DFT results

ScHfP (space group #129) by PET-OMAD-S (machine-learned potential) (remark: without LO-TO splitting) -> highest-frequency Γ mode without LO–TO splitting 326 cm^-1
In2Si2S5O (space group #8) by DFT-PBEsol -> B0 64 GPa
Y2SiSe (space group R-3m) by DFT (r2SCAN) -> near-Fermi-level density of states (DOS, window half-width ≈ 0.2 eV) 0.170 states/eV per atom, average vF 5.089 10⁵ m/s
TiPdSi2 (space group #123), +2% biaxial strain in the (001) plane by DFT (r2SCAN) -> lattice parameter along the a axis 4.060 Å, unit-cell parameter c 3.469 Å, crystal density 6.113 g/cm³, ⟨dNN⟩ 2.670 Å, shortest Ti–X distance (X in the first shell) 2.670 Å, longest Ti–X distance (X = first-shell neighbor) 2.871 Å
cadmium aluminate (space group #111), on the lattice of CdGa2O4 by hybrid DFT (HSE06) -> B0 87 GPa
HfZrTi2Pd4Cu4Ga4 (space group #121), at 7.5 GPa by DFT (r2SCAN) -> near-Fermi-level density of states (DOS, window half-width ≈ 0.4 eV) 0.388 states/eV per atom
calcium astatide (space group #164) by HSE06+BSE -> refractive index n at 589 nm with electron-hole interaction 2.362
brookite TiO2 (space group Pbca), -1.5% biaxial strain in the (001) plane by DFT (r2SCAN) -> directional harmonic mean hole mass ⟨1/mh*⟩⁻¹ 1.455 m0, E_strain 5.396 meV/atom, average in-plane stress (σxx + σyy)/2 (tensile > 0) -5.074 GPa; vs measured: unstrained TiO2 (anatase, I41/amd): hole mass 0.8 m_e (298 K)
SnInO4 (space group #119), -3.6% biaxial strain in the (110) plane by DFT (r2SCAN) -> computed Eg 0.00 eV
CuZn5O6 (space group #156) by PBEsol+D3 -> net spin moment 0.04 μB/atom
Rb2CrV4O13 (space group #5) by DFT (r2SCAN) -> net spin moment 0.10 μB/atom
Ca2NiN2 (space group #12), -1% uniaxial strain along [010] by DFT-PBEsol -> atomic volume 14.6 Å³/atom; vs measured: unstrained Ca2NiN2 (I4/mmm): volume 15.56 Å³/atom (297 K, diffraction)
Pt10FeNi (space group #10) by mBEEF (remark: not the ground state) -> near-Fermi-level density of states (DOS, window half-width ≈ 0.4 eV) 0.828 states/eV per atom, spin polarisation of the electronic states near the Fermi level -13.60 %, maximum local spin moment 3.527 Bohr magnetons
CsKIn2F6 (space group #146), +2.4% biaxial strain in the (10-10) plane by DFT-PBEsol -> atomic volume 19.5 Å³/atom
Zr3TaSn2 (space group #164) by WC -> near-Fermi-level density of states (DOS, window half-width ≈ 0.2 eV) 0.642 states/eV per atom
Ba3NiO4 (space group #167), +2% uniaxial strain along [0001], other dimensions held by DFT (r2SCAN) -> net spin moment 0.25 μB/atom
FeCu2Zn (space group #123) by HSE12s -> computed Eg 0.00 eV
Sr4N2HCl (space group R-3m) by DFT-PBEsol -> conduction-band effective mass 0.82 m0
C17H22B10 (space group #2), at 2 GPa by HSE06+D3 -> longest B–X distance (X = first-shell neighbor) 1.183 Å, relative change in volume ΔV/V0 -11.46 %
HgAt2 (space group #122) by HISS -> conduction-band effective mass 0.20 m0
NbRuIrCu (space group #47), +2.4% biaxial strain in the (001) plane, other dimensions held by vdW-DF -> computed Eg 0.00 eV
Al5As4Sb (space group Imm2), +1.2% biaxial strain in the (001) plane by r²SCAN50 -> computed Eg 3.60 eV
Co2NiCuAl4 (space group Pmm2) by EAM (force field) (remark: without LO-TO splitting) -> highest-frequency Γ mode without LO–TO splitting 338 cm^-1
CuSiPS (space group #160) by DFT (r2SCAN) -> computed direct gap Eg,dir 1.201 eV
Ba4SiGe3 (space group #8) by DFT (r2SCAN) -> near-Fermi-level density of states (DOS, window half-width ≈ 0.2 eV) 0.283 states/eV per atom, GH 20.28 GPa, E_Hill 50.54 GPa, Poisson's ratio (Voigt–Reuss–Hill average) 0.246, isotropic aggregate VP 3.455 km/s, transverse elastic wave velocity in the polycrystal 2.005 km/s
FeCo4Sn5 (space group #123) by DFT (r2SCAN) -> near-Fermi-level density of states (DOS, window half-width ≈ 0.2 eV) 0.352 states/eV per atom, spin polarisation of the electronic states near the Fermi level -24.03 %
tetragonal tin monoxide, -2.4% uniaxial strain along [110] by DFT (LDA) -> near-Fermi-level density of states (DOS, window half-width ≈ 0.2 eV) 0.053 states/eV per atom, E_strain 6.117 meV/atom, axial stress under uniaxial loading (tensile positive) -4.813 GPa
MoPt7 (space group I4/mmm) by PBEsol+DMFT -> long-time d-shell moment in the paramagnet (maximum over sites) 0.332 Bohr magnetons, highest instantaneous on-site magnetic moment of the d electrons 1.823 Bohr magnetons, quasiparticle mass renormalisation 1.058
TaVO5 (space group Pmc21), +4.5% biaxial strain in the (001) plane, other dimensions held by hybrid DFT (HSE06) -> computed Eg 2.64 eV
Sr2IrCd2 (space group #12) by hybrid DFT (HSE06) -> E_f -0.25 eV/atom
zinc-blende cadmium sulfide (space group #216), +2.25% shear strain between [110] and [001] by DFT (LDA) -> conduction-band effective mass 0.10 m0; vs measured: unstrained CdS (P63mc): electron mass 0.21 m_e (average weighted mass)
Ca2MnBr6 (space group R-3) by rev-vdW-DF2 -> net spin moment 0.56 μB/atom